Simulation summary

HSE06@PBE gives PbSiC2 (P3m1, trigonal) (under biaxial strain of -2% in the (0001) plane) a calculated bandgap energy of 1.2 eV. PBE0 gives cubic SrTiO3 (Pm-3m) a calculated bandgap energy of 4.1 eV. Experiment gives it a band gap of 3.2 eV (298 K). vdW-DF-cx gives VPtS2Se2 (P-3m1, trigonal) ((0001) biaxial strain, ε∥ = +1.6%, ε⊥ = 0) a net spin moment of 0.2 Bohr magnetons per atom. DFT-r2SCAN predicts that zinc-blende ZnS (under biaxial strain of -0.5% in the (001) plane) has a calculated direct band gap of 2.744 eV. Experiment gives unstrained ZnS (F-43m) a band gap of 3.7 eV (295 K, optical transmission). SCAN gives In3AgSn (Cm, monoclinic) a calculated bandgap energy of 0.0 eV. PET-OMat-S (machine-learned potential) predicts that LiNiGa (P-62m, hexagonal) (remark: without LO-TO splitting) has a highest optical phonon frequency at Γ of 411 cm-1. DFT-PBE predicts that CdZnSe2 (R3m, rhombohedral) has a volume of 26 Å³/atom. r2SCAN+rVV10 gives KLaSn2O6 (P4/mmm) a volume of 13 Å³/atom. DFT-PBE predicts that CeCu2Ge2 (I4/mmm, tetragonal) has a volume of 18 Å³/atom. PET-MAD-S 1.6 (machine-learned potential) gives NbZr2O6 (Immm) (-1.6% biaxial strain in the (001) plane) a volume of 11 Å³/atom. DFT-PBEsol predicts that SnGe (I-4m2, tetragonal) (+2.4% uniaxial deformation along [110]) has a volume of 23 Å³/atom. mBJ predicts that PZT 50/50 (P4/mmm, tetragonal) (P = 3 GPa) has a calculated bandgap energy of 2.4 eV. DFT-r2SCAN predicts that niobium phosphide (I41md, tetragonal) has a volume of 16 Å³/atom. MS2 predicts that KLi2CuO2 (I4mm, tetragonal) has an effective mass of electrons of 0.97 m0. DFT-PBEsol gives orthorhombic NiGe (Pnma) an E_f of -0.4 eV per atom. rev-vdW-DF2 gives NbW2ReS8 (Pmm2, orthorhombic) ((010) biaxial strain, ε∥ = -2.4%, ε⊥ = 0) (remark: doubtful) an energy difference ΔE with respect to the unstrained lattice of 15.36 meV atom⁻¹. DFT-PBE predicts that a two-dimensional structure of NbSSe (under an in-plane biaxial strain of -0.75%) has a mean nearest-neighbour distance of 2.517 angstrom, a vertical height h between the lowest and highest atoms of 3.248 angstrom, a smallest first-neighbour distance of selenium of 2.614 angstrom and a maximum first-shell bond length around selenium of 2.614 angstrom. WC gives Al4Sb3P (P-43m) (+3% uniaxial strain along [111]) a calculated direct band gap of 0.780 eV. DFT-PBE predicts that LuGa2AlO6 (Cm, monoclinic) has an effective mass of electrons of 0.31 m0. B3LYP gives HfGeO4 (P-4m2) a calculated direct band gap of 2.773 eV. r2SCAN+rVV10 gives CoFePdNi5 (P4/mmm, tetragonal) a mean density of states in a window of roughly ±0.2 eV centred on EF of 1.132 states/eV per atom, a spin polarization near EF of -74.36 % and a maximum local spin moment of 3.257 Bohr magnetons. DFT-r2SCAN gives In4S3Se3 (R32) (remark: without LO-TO splitting) a highest optical phonon frequency at Γ of 289 cm-1. DFT-PBEsol gives ferroelectric orthorhombic hafnium oxide (under biaxial strain of +2% in the (001) plane) a hole eff. mass (directional harmonic avg.) of 1.892 m0 and a ⟨σ∥⟩ (tension positive) of 8.855 GPa. DFT-PBEsol predicts that a two-dimensional structure of MgCuCl4 has a mean nearest-neighbour distance of 2.356 angstrom, a vertical height h between the lowest and highest atoms of 2.982 angstrom, a unit cell dimension a of 3.615 angstrom, a lattice parameter b of 12.02 angstrom and a ⟨d⟩ from the Cu site to its 6 NNs of 2.417 angstrom.